| crystal | space group | system | method | remark | result | lab value |
|---|---|---|---|---|---|---|
| pyrite-type NiS₂ | Pa-3, cubic | - | optB88-vdW | - | average volume per atom 15.1 Å3/atom | volume 15.24 Å³/atom (135 K, diffraction) |
| Cr1 Cs2 O4 | Pnma, orthorhombic | - | MS2 | - | heat of formation -2.05 eV/atom | formation enthalpy -1429 kJ/mol (orthorhombic) |
| La4Ni3O10 | Cmce | - | AM05 | - | average volume per atom 11.7 Å3/atom | volume 12.16 Å³/atom (diffraction) |
| rock-salt PbS | - | - | PBE0 | - | elastic stiffness constant C33 138 GPa; elastic stiffness constant C44 21.8 GPa; elastic stiffness constant C66 21.8 GPa | C44 24.8 GPa (cubic) |
| α-NiS | - | - | PBE0 | in its own antiferromagnetic order | magnetic moment 0.00 μB/atom | - |
| geikielite (MgTiO₃) | - | using the r²SCAN-relaxed structure | r2SCAN with independent particles and HSE06's gap | - | high-frequency dielectric constant 4.21 | - |
| corundum-type Mg4Ta2O9 | P-3c1 | - | r2SCAN | - | average volume per atom 10.8 Å3/atom | volume 10.82 Å³/atom (diffraction) |
| Fe1 O4 Sb2 | P4₂/mbc, tetragonal | - | vdW-DF2 | in its own antiferromagnetic order | magnetic moment 0.00 μB/atom | - |
| AlB2-type NbB2 | P6/mmm | - | revTPSS | - | average volume per atom 9.1 Å3/atom | - |
| melilite-type Sr₂CdGe₂OS₆ | - | - | rev-vdW-DF2 | - | a-axis length 9.643 angstrom; c-axis length 6.206 angstrom | a = 9.592 Å (tetragonal) |
| scheelite SrWO₄ | - | - | r2SCAN+D3 | - | computed bandgap 4.96 eV | - |
| double perovskite Ba₂MgWO₆ | - | - | PBE | - | heat of formation -2.74 eV/atom | - |